First-principles data

* MgGeO2 in R-3m, rhombohedral: r2SCAN meta-GGA V/N 11 Å³/atom
* AgAl4 in I4/mmm: DFT (PBEsol) V/N 16 Å³/atom
* Cu2AgSn in P-6m2, hexagonal: PET-OMat-S (machine-learned potential) V/N 18 Å³/atom
* beta1-Ni3Si, uniaxial strain ε = -1.6% along [111]: DFT (PBE) V/N 11 Å³/atom
* wurtzite BP, uniaxial strain ε = +1% along [0001]: DFT (PBEsol) V/N 12 Å³/atom; vs experimental value: unstrained BP (F-43m): volume 11.68 Å³/atom (diffraction)
* ZrTi2N3 in I4/mmm: DFT (PBEsol) V/N 10 Å³/atom
* SnZnSe2 in P-4m2, tetragonal: DFT (PBEsol) V/N 29 Å³/atom
* ordered Ge0.75Sn0.25 in P-4m2, tetragonal: GFN1-xTB (tight binding) V/N 26 Å³/atom
* Ti2CS in P63/mmc, hexagonal: DFT (PBEsol) V/N 12 Å³/atom; vs experimental value: volume 12.49 Å³/atom (diffraction)
* NaTl-type LiAl, biaxially strained by +2% in the (001) plane: DFT (PBE) V/N 16 Å³/atom
* HAlO2 in Pmn21: DFT (PBEsol) V/N 7 Å³/atom; vs experimental value: volume 7.05 Å³/atom (diffraction)
* α-Sn, under 2 GPa: PBE+D3(BJ) V/N 34 Å³/atom; vs experimental value: Sn (Fd-3m) at ambient pressure: volume 34.19 Å³/atom (diffraction)